DFT results

Q: What does Stillinger-Weber (force field) give for Cd8S4Se3Te in Pm, No. 6 (uniaxially strained by -1% along [001])?
A: The volume per atom is 26.8 Å³ per atom.

Task: estimate the AM05 result for BaMg2P2 in P-3m1, No. 164 (-1.2% biaxial strain parallel to (10-10)).
Answer: volume per atom 24.5 Å³ per atom

Task: estimate the PET-OMat-S (machine-learned potential) result for BSbGaAl2As5 in R3m.
Answer: lowest ω_opt(Γ) (< 0 if imaginary) 14.52 cm^-1

Task: estimate the DFT (PBE) result for La2CoAlO6 in P4/mmm, No. 123 (-1% biaxial strain parallel to (100)) (remark: doubtful: the k-mesh, or the interpolation on it, may be too coarse).
Answer: magnetic moment 0.02 μB/atom

Q: What does DFT (r2SCAN) give for HfZrMo2Si2 in Pmc21, No. 26?
A: The mean density of states in a window of roughly ±0.4 eV centred on EF is 0.422 states/eV per atom.

Task: estimate the PET-OMat-S (machine-learned potential) result for Pd2In2Bi in P3m1, No. 156.
Answer: elastic stiffness constant C44 22.06 GPa, Poisson's ratio νH in the Hill approximation 0.384, polycrystalline longitudinal elastic wave velocity vl 3.250 km s⁻¹, transverse elastic wave velocity in the polycrystal 1.409 km s⁻¹ and Debye characteristic temperature from elastic data 168.1 K

Q: What does DFT (PBEsol) give for Fe2SbTe in P-6m2, No. 187 (uniaxially strained by -0.8% along [0001])?
A: The mean density of states in a window of roughly ±0.2 eV centred on EF is 0.767 states/eV per atom, the average vF is 3.500 10⁵ m/s, the spin polarization near the Fermi level is -17.88 %, the maximum local spin moment is 1.247 μB, the elastic strain energy is 0.634 meV atom⁻¹ and the uniaxial stress (+ tensile, − compressive) is -1.626 GPa.

Task: estimate the PET-OMat-S (machine-learned potential) result for WP2 in C2/m (-2% biaxial strain in the (100) plane).
Answer: elastic strain energy 12.16 meV atom⁻¹ and average in-plane stress (σxx + σyy)/2 (tensile > 0) -6.770 GPa

Q: What does DFT (PBEsol) give for Li8GeO6 in P63cm, No. 185?
A: The calculated energy gap is 3.61 eV.

As measured, MgWO4 (P2/c) has an optical gap of 4.17 eV (at an unstated temperature, by ultraviolet–visible spectroscopy, on a sample made by solid-state reaction).
Task: estimate the DFT (PBEsol) result for wolframite-type MgWO4 ((100) plane strained biaxially by +1.6%, remaining dimensions unchanged).
Answer: calculated direct band gap 3.350 eV

Q: What does PBE+D3(BJ) give for Sn4S5Te3 in Cm, No. 8 ((100) plane strained biaxially by +3%, remaining dimensions unchanged)?
A: The mean density of states in a window of roughly ±0.4 eV centred on EF is 0.221 states/eV per atom, the elastic strain energy is 16.35 meV atom⁻¹ and the average in-plane stress (σxx + σyy)/2 (tensile > 0) is 3.170 GPa.

Task: estimate the AM05 result for a sheet of NbTe2.
Answer: lowest ω_opt(Γ) (< 0 if imaginary) 93.30 cm^-1

Q: What does DFT (PBEsol) give for CrMnB8 in C2/m, No. 12 (+1% biaxial strain parallel to (001))?
A: The magnetic moment is 0.05 μB/atom.

Q: What does DFT (r2SCAN) give for LiBiV2O7 in P21?
A: The magnetic moment is 0.00 μB/atom.

Q: What does DFT (PBE) give for Cr8Fe15C6 in Fm-3m, No. 225?
A: The a-axis length is 10.46 Å.

Task: estimate the PW91 result for a sheet of Cu2WS2Se2 (+0.8% biaxial strain in its plane).
Answer: direction-averaged hole mass mh (harmonic mean) 0.524 m0